1. Ru3PtNi2 [Pmma], on the lattice of Fe3PtNi2: TM DOS within ~0.4 eV of EF 1.251 states/eV per atom
2. Ag7AuCd2Sb [Cm], on the lattice of Ag7AuGa2Sb: HSE06 DOS within ~0.4 eV of EF 0.223 states/eV per atom
3. Zr4MoN3 [P63/mmc, #194]: PBEsol DOS within ~0.4 eV of EF 0.643 states/eV per atom
4. Ti4SnSe6Te4 [P3m1, #156], on the lattice of Hf4SnSe6Te4: r²SCAN+rVV10 DOS within ~0.4 eV of EF 0.497 states/eV per atom
5. Mn2Co3Zn [P-3m1, #164]: PBEsol DOS within ~0.4 eV of EF 1.004 states/eV per atom, spin polarisation near the Fermi level 55.28 %, largest local spin magnetic moment μ_spin 2.519 Bohr magnetons
6. YMnFeSi2 [F222, #22]: PBEsol DOS within ~0.4 eV of EF 0.750 states/eV per atom, spin polarisation near the Fermi level -36.08 %, largest local spin magnetic moment μ_spin 1.833 Bohr magnetons
7. ScCo2Sn [Pm-3m, #221]: PBEsol DOS within ~0.4 eV of EF 0.585 states/eV per atom, spin polarisation near the Fermi level 13.50 %, largest local spin magnetic moment μ_spin 0.704 Bohr magnetons, MCA energy (positive for easy-axis anisotropy) 0.000 meV atom⁻¹, magnetocrystalline anisotropy energy density (positive for an easy axis) 0.000 MJ/m³, orbital magnetic moment μL of the most magnetic species 0.034 Bohr magnetons [observed: ScCo2Sn (Fm-3m): ordered moment = 0.55 μB (for Co, magnetization at 5 K)]
8. Al6N3As2P [Cm]: r²SCAN-L DOS within ~0.4 eV of EF 0.034 states/eV per atom
9. In5AlN4P2 [R3, #146]: rMS-RPBEl DOS within ~0.4 eV of EF 0.101 states/eV per atom
10. Fe7Pd9 [I4/mmm], -0.5% biaxial strain in the (110) plane: r2SCAN (remark: not the ground state) DOS within ~0.4 eV of EF 0.943 states/eV per atom, spin polarisation near the Fermi level -17.81 %, largest local spin magnetic moment μ_spin 3.426 Bohr magnetons, E(ε) − E(0) 0.560 meV atom⁻¹, average of the two in-plane principal stresses (tension taken as positive) -1.243 GPa
11. Hf2ZrNbS8 [P3m1, #156], at 2 GPa: r²SCAN+D3(BJ) DOS within ~0.4 eV of EF 0.216 states/eV per atom
12. Ta3SnO8 [P2, #3]: revTPSS DOS within ~0.4 eV of EF 0.371 states/eV per atom